Computed values

Crystal	Space group	Case	Functional	Mean atomic volume [Å3/atom]	experiment
RuPtCoNi2Al3	R3m	2 + 2 superlattice	MACE-MPA-0 (machine-learned potential)	12.9	-
Cu₃KCs₂AsP	#160	-	DFT (r2SCAN)	28.9	-
ordered SnZn₀.₅Cd₀.₅Te₂	#156	2 + 2 superlattice	optPBE-vdW	37.1	-
Zr₂ScLaP₄	#11	2 + 2 superlattice	PET-OMat-S (machine-learned potential)	20.6	-
WPt2	Immm	-	EAM (force field)	16.1	-
MgCdSe2	I-42d	-	rSCAN	27.5	-
SnAg₂P₂	#164	-	SevenNet-0 (machine-learned potential)	20.6	-
NaLiCa2Cl6	R3	1 + 1 superlattice	MACE-MPA-0 (machine-learned potential)	25.6	-
TiGeO4	P21	2 + 2 superlattice	DFT-PBEsol	18.6	-
ordered Ti₃Sn₀.₅Ge₀.₅N	#38	1 + 1 superlattice	SevenNet-0 (machine-learned potential)	14.5	-
IrCoNb₂Si₂	#115	1 + 1 superlattice	hybrid DFT (HSE06)	15.7	-
Ba2SrBi2	P-3m1	-	DFT (r2SCAN)	45.0	-
AgSbSe	Pnma	-	DFT-PBEsol	28.5	-
NiPdSi	#129	-	hybrid DFT (HSE06)	12.5	-
Zn₃NiCe₂	#25	-	DFT-PBEsol	18.5	-
chalcopyrite ZnGeAs₂	-	-	PET-OMAD-S (machine-learned potential)	22.4	volume 22.40 Å³/atom (diffraction)